First-principles data

Pb₂HfZrO₆ (P4mm), under biaxial strain of -1% in the (100) plane by PBEsol -> CBM effective mass 0.31 m₀
Cd₃Hg₃P₄ (P4̄2m) by PBEsol -> near-Fermi-level density of states (DOS, window half-width ≈ 0.2 eV) 0.289 states/eV per atom
TaMoN2 (Pmm2) by RPBE -> V/N 10.7 Å³/atom
Pb₂SnRuO₆ (P4/mmm) by LDA -> total magnetic moment per atom 0.10 μB per atom
TaNb₃As₂Bi₂ (Cm) by PBE -> near-Fermi-level density of states (DOS, window half-width ≈ 0.2 eV) 0.303 states/eV per atom
FeB-type TiSi (Pnma), under 20 GPa by PBE -> V/N 13.4 Å³/atom
Ruddlesden-Popper Ba₂SnO₄ (I4/mmm) by MACE-MPA-0 (machine-learned potential) -> V/N 17.0 Å³/atom; vs expt.: volume = 16.17 Å³/atom (diffraction)
AuCd (P-6m2) by TPSS -> near-Fermi-level density of states (DOS, window half-width ≈ 0.2 eV) 0.315 states/eV per atom
HfSTe, sheet, +0.75% biaxial strain in its plane by r2SCAN -> computed electronic band gap 0.56 eV
GeSe, atomically thin sheet by HSE06 -> EA 3.25 eV
GaAlAsSb (R3m) by PET-OMat-S (machine-learned potential) -> Hill shear modulus 32.48 GPa, Young's modulus (Voigt–Reuss–Hill average) 81.40 GPa, elastic modulus C11 105.6 GPa, elastic modulus C12 33.53 GPa, elastic modulus C13 26.66 GPa, elastic modulus C33 110.0 GPa
AgC₆ (P6/mmm) by r2SCAN+SOC -> near-Fermi-level density of states (DOS, window half-width ≈ 0.2 eV) 0.119 states/eV per atom
BaSrZr₂O₆ (Amm2), [001] axis strained uniaxially by +0.5% by PBEsol -> unit-cell edge length a 8.302 Å, lattice parameter b 5.867 Å, c-axis lattice parameter 5.924 Å, density ρ 5.795 g/cm3, average nearest-neighbour interatomic distance 2.206 Å, distance from strontium to the closest atom in its first coordination shell 2.674 Å
In₃Se₂S, atomically thin sheet by HSE06@PBE -> computed electronic band gap 2.30 eV
GeScBiTe4 (I-4m2), +2% uniaxial strain along [001] by PBEsol -> V/N 31.2 Å³/atom
Li2NbBiO6 (R3), +4.5% biaxial strain in the (0001) plane, other dimensions held by MACE-MPA-0 (machine-learned potential) -> strain energy per atom 33.39 meV per atom, average of the two in-plane principal stresses (tension taken as positive) 8.695 GPa
SnGe (P6₃mc), under 4.5 GPa by r2SCAN (remark: doubtful: it includes the strain energy of another functional's geometry) -> enthalpy relative to the zinc-blende phase 17.33 meV per atom
Mn₂Ni₄InSb (R3̄m), +1% (0001) biaxial strain, out-of-plane dimension fixed by PBE -> near-Fermi-level density of states (DOS, window half-width ≈ 0.2 eV) 0.643 states/eV per atom, spin polarization near EF -27.23 %, largest single-site spin moment (m_max) 3.640 Bohr magnetons, strain energy per atom 2.616 meV per atom, average of the two in-plane principal stresses (tension taken as positive) 3.062 GPa
AgCrS₂O₈ (C2/m) by PBE+U -> largest single-site spin moment (m_max) 2.930 Bohr magnetons
BaNiSnTe₄ (I4̄), under biaxial strain of +0.75% in the (001) plane by PBE -> near-Fermi-level density of states (DOS, window half-width ≈ 0.2 eV) 0.415 states/eV per atom, strain energy per atom 0.343 meV per atom, average of the two in-plane principal stresses (tension taken as positive) 0.279 GPa
Ag₂CuIn₃Sn₂ (Pm) by SevenNet-l3i5 (machine-learned potential) (remark: doubtful: it relaxed to a cell whose proportions differ from the given one's by over 8%) -> V/N 23.3 Å³/atom
Cu3Au-type LiAu₃ by WC -> V/N 16.0 Å³/atom; vs expt.: volume = 15.68 Å³/atom (diffraction)
Zr₂Sn₃O₁₀ (Cmmm) by rigid-ion Morse (force field) -> lowest optical-branch frequency at the BZ center (negative for an imaginary mode) 85.69 1/cm
Cu₂InGaSe₄ (I4̄) by RPBE+D3 (remark: doubtful: the gap is so narrow that the bands may be crossed or inverted) -> computed Eg^dir 0.054 eV